Computed values

At the SevenNet-l3i5 (machine-learned potential) level, RhPtCu₆ (space group P6̄m2) (-2% biaxial strain in the (10-10) plane) shows a volume of 12.5 Å³/atom.

At the DFT-PBEsol level, NaLaTi₂O₆ (space group P4/mmm) (+2.4% uniaxial strain along [010]) shows a volume of 11.7 Å³/atom.

At the SCAN level, CdMg4O5 (space group I-4m2) (-2.4% biaxial strain in the (001) plane) shows a volume of 12.4 Å³/atom.

According to DFT-PBEsol, In3AlP4 (space group Cm) has a volume of 24.0 Å³/atom.

At the DFT-PBEsol level, rock-salt ZrC shows a volume of 12.7 Å³/atom. Experiment gives it a volume of 12.98 Å³/atom (298 K, diffraction).

According to DFT-PBEsol, Ga₂Al₂Sb₃P (space group P3m1) (-1.5% biaxial strain in the (0001) plane) has a volume of 26.0 Å³/atom.

At the DFT-PBEsol level, BiVSe₄ (space group Cmmm) shows a volume of 25.8 Å³/atom.

At the DFT-r2SCAN level, GaAl₃N₄ (space group P4̄m2) shows a volume of 10.7 Å³/atom.